DFT results

3C-aluminum nitride / AFQMC / volume: 10.5 Å³/atom; vs experiment: AlN (P63mc): volume = 10.43 Å³/atom (diffraction)
cubic sodium arsenide (Pm-3m) / r²SCAN / volume: 44.2 Å³/atom; vs experiment: Na3As (P63/mmc): volume = 25.17 Å³/atom (diffraction)
orthorhombic Sr2ZnSbAs (Cmc21) / GGA-PBEsol / volume: 29.0 Å³/atom
L10 PtPd (P4/mmm) / AM05 / volume: 14.6 Å³/atom
rhombohedral magnesium cadmium zinc sulfide (MgCdZn3S5) (R3m), +2% axial strain in the [1-100] direction / MACE-MPA-0 (machine-learned potential) / volume: 22.1 Å³/atom
AlPS2TeSe (P1), 2 + 2 superlattice / GGA-PBEsol / volume: 25.5 Å³/atom
tetragonal rubidium hexabromotellurate (I4/m) / HSE / volume: 37.1 Å³/atom
Ga2AlN2Sb (P3m1) / OFR2 / volume: 16.0 Å³/atom